Task: estimate the GGA-PBEsol result for cotunnite-type PbBr2 (Pnma).
Answer: volume 29.8 Å³/atom
Experimentally, it has a volume of 30.34 Å³/atom (diffraction).

Q: What does GGA-PBEsol give for lanthanum oxytelluride (I4/mmm) (+2.25% uniaxial strain along [110], other dimensions held)?
A: The energy relative to the unstrained cell is 4.783 meV/atom and the uniaxial stress, positive in tension is 3.252 GPa.

Task: estimate the HSE06 result for LaBa2O3F (P4/nmm).
Answer: calculated band gap 3.92 eV

Task: estimate the PET-OMAD-S+D3(BJ) (machine-learned potential) result for 4H-tin disulfide (P63mc) (remark: doubtful: it relaxed to a cell whose proportions differ from the given one's by over 8%; without LO-TO splitting).
Answer: highest zone-center phonon 354 cm-1
In experiments on SnS2 (P-3m1), the highest zone-centre phonon is 339 cm⁻¹ (single crystal, room-temperature far-infrared reflectivity).

Task: estimate the BLYP result for Al4N2PSb (Pm).
Answer: formation energy -0.73 eV/atom

Task: estimate the HSE06+D3(BJ) result for NbN2F4 (P-1).
Answer: density of states within about 0.2 eV of the Fermi level 0.210 states/eV per atom

Task: estimate the GGA-PBEsol result for AlNaS2 (R-3m) (on the lattice of AgAlS2).
Answer: lowest optical phonon at the zone centre (negative if imaginary) -155.5 cm⁻¹, mean electronic relative permittivity 5.405, long-wavelength refractive index (mean over directions) 2.325 and birefringence (extraordinary less ordinary index) -0.200

Task: estimate the optB86b-vdW result for ordered Mg0.4Zn0.6Se (I-4m2) (remark: doubtful: it includes the strain energy of another functional's geometry).
Answer: formation energy -0.90 eV/atom

Q: What does GGA-PBEsol give for Zn4PbTe2Se3 (Cm)?
A: The hole mass (harmonic mean over directions) is 0.775 m_e, the shear modulus (Hill average) is 14.44 GPa, the Young's modulus (Hill average) is 38.96 GPa, the Poisson's ratio (Hill average) is 0.349 and the longitudinal speed of sound in a polycrystal is 3.230 km/s.

Q: What does LDA give for ordered Ta0.75Nb0.25Se2 (R-3m)?
A: The density of states within about 0.4 eV of the Fermi level is 0.493 states/eV per atom.

Task: estimate the HSE06+D3(BJ) result for ordered Zr0.5Ti0.5SnSSe3 (Cm).
Answer: calculated band gap 0.93 eV

Q: What does r²SCAN give for Ti4RuCu3 (P4mm)?
A: The density of states within about 0.2 eV of the Fermi level is 0.825 states/eV per atom.

Q: What does optB86b-vdW give for SrPbAs (Cmcm) (remark: doubtful: it includes the strain energy of another functional's geometry)?
A: The formation energy is -0.59 eV/atom.

Task: estimate the GGA-PBEsol result for Sn2Cr (I4/mmm).
Answer: elastic Debye temperature 343.1 K

Task: estimate the r2SCAN+rVV10 result for CoAg3 (I4/mmm) (remark: not the ground state).
Answer: density of states within about 0.2 eV of the Fermi level 0.317 states/eV per atom, mean Fermi velocity 9.788 10⁵ m/s, spin polarisation near the Fermi level -15.53 % and largest spin moment on one atom 2.032 μB

Q: What does AM05 give for CsCl2 (I4/mmm) (-1.5% uniaxial strain along [100])?
A: The lowest optical phonon at the zone centre (negative if imaginary) is 18.91 cm⁻¹, the mean electronic relative permittivity is 2.905 and the long-wavelength refractive index (mean over directions) is 1.704.

Task: estimate the GGA-PBEsol result for SrPt2GeAl (I-4m2).
Answer: resistivity at 300 K 17.3 μΩ cm

Q: What does HSE06 give for GaCdCuS3 (Cm) (-1.5% biaxial strain in the (001) plane)?
A: The volume is 20.7 Å³/atom.

Task: estimate the PET-OMat-S (machine-learned potential) result for Pd3Pt (R-3m).
Answer: formation energy -0.02 eV/atom

Q: What does GGA-PBEsol give for Ca2CuO3 (Immm) (+1.5% uniaxial strain along [001])?
A: The lowest optical phonon at the zone centre (negative if imaginary) is 160.1 cm⁻¹.

Task: estimate the GGA-PBEsol result for SnGeSi6 (Pm) (+0.75% shear strain between [100] and [001]) (remark: without LO-TO splitting).
Answer: highest zone-center phonon 492 cm-1

Q: What does r²SCAN give for HgAcO6I (P312) (+1% biaxial strain in the (10-10) plane)?
A: The lattice constant c is 5.173 Å, the density is 7.578 g/cm³, the mean distance to the nearest neighbour is 2.011 Å, the shortest distance from Ac to its first shell of neighbours is 2.529 Å, the longest distance from Ac to its first shell of neighbours is 2.561 Å and the strain normal to the (10-10) plane is -1.109 %.

Task: estimate the r2SCAN+SOC result for In2Pt (Fm-3m).
Answer: density of states within about 0.2 eV of the Fermi level 0.369 states/eV per atom and mean Fermi velocity 11.35 10⁵ m/s

Q: What does r2SCAN+D3(BJ) give for AlBi3Te6 (R3m)?
A: The lowest optical phonon at the zone centre (negative if imaginary) is 15.15 cm⁻¹.

Task: estimate the HSE12s result for In3CuP2S2 (P-4m2).
Answer: lowest optical phonon at the zone centre (negative if imaginary) 59.82 cm⁻¹

Task: estimate the PBEsol+D3(BJ) result for ordered Mg0.5Hg0.5O (R-3m).
Answer: elastic constant C44 -9.88 GPa

Q: What does r2SCAN+D4 give for ordered Cd0.5Mg0.5S0.75Se0.25 (Pmm2) (at 3 GPa)?
A: The static dielectric constant is 7.2.

Task: estimate the vdW-DF-C09 result for Rb2TeCl2Br4 (I4/m).
Answer: formation energy -1.53 eV/atom

Task: estimate the r2SCAN+D3(BJ)-ATM result for Cs2CaTeS (Ima2).
Answer: formation energy -1.61 eV/atom

Q: What does GGA-PBEsol give for wurtzite-derived Mg2PN3 (-2% biaxial strain in the (100) plane)?
A: The calculated smallest direct gap is 4.329 eV.

Q: What does LDA+SOC give for RhKSe2 (P-3m1)?
A: The hole mass (harmonic mean over directions) is 1.449 m_e.

Task: estimate the rSCAN result for scandium monotelluride (P-6m2).
Answer: volume 25.5 Å³/atom
As measured, ScTe (P63/mmc) has a volume of 24.71 Å³/atom (293 K, diffraction).